| crystal | space group | case | theory | result | experiment |
|---|---|---|---|---|---|
| half-Heusler CoSnTi | - | - | revPBE | magnetic moment per atom 0.3 μB/atom | saturation moment per atom = 0.119 μB (C1_b half-Heusler) |
| sillenite Bi12O20Ti | - | single point on the r2SCAN geometry | r2SCAN0 | computed energy band gap 4.5 eV | band gap = 3.1 eV (optical absorption edge) |
| Rh3Ti | Pm-3m, No. 221 | - | SCAN | lattice constant a 3.806 Å | a = 3.822 Å (Cu3Au type) |
| α-Cr2O3 | - | - | revPBE | c33 309 GPa; c44 135 GPa; c66 89.6 GPa | C33 = 362 GPa (single crystal), C44 = 159 GPa (single crystal) |
| B1 PbSe | - | - | RPBE | highest zone-center phonon frequency with LO-TO splitting 131 1/cm; longitudinal optical phonon frequency at the Γ point 131 1/cm | zone-centre LO phonon = 133 cm⁻¹ (NaCl type, 300 K) |
| NaO6ScSe2 | Pnma, No. 62 | - | vdW-DF-cx | average volume per atom 14 Å³/atom | volume = 14.24 Å³/atom (298 K, diffraction) |
| columbite CoNb2O6 | - | - | BLYP | static relative permittivity 32 | static permittivity = 20.5 (ceramic, at microwave frequencies) |
| chalcopyrite-type GeP2Zn | - | - | BLYP | E_f -0.3 eV per atom | formation enthalpy = -96.7 kJ/mol |
| LiSrBO3 | P21/c | - | PBEsol | E_f -2.7 eV per atom | - |
| half-Heusler HfPdSn | F-43m | - | r2SCANh | E_f -0.8 eV per atom | - |
| ScPd | Pm-3m | - | PET-OMATPES (a learned potential that was trained on r2SCAN), at its own relaxed structure and not DFT's | E_f -0.9 eV per atom | formation enthalpy = -0.925 eV per atom (give or take 0.023, by direct synthesis calorimetry) |
| fcc Ir | Fm-3m, No. 225 | - | revPBE+D3 | B_0 388 GPa | bulk modulus = 355 GPa |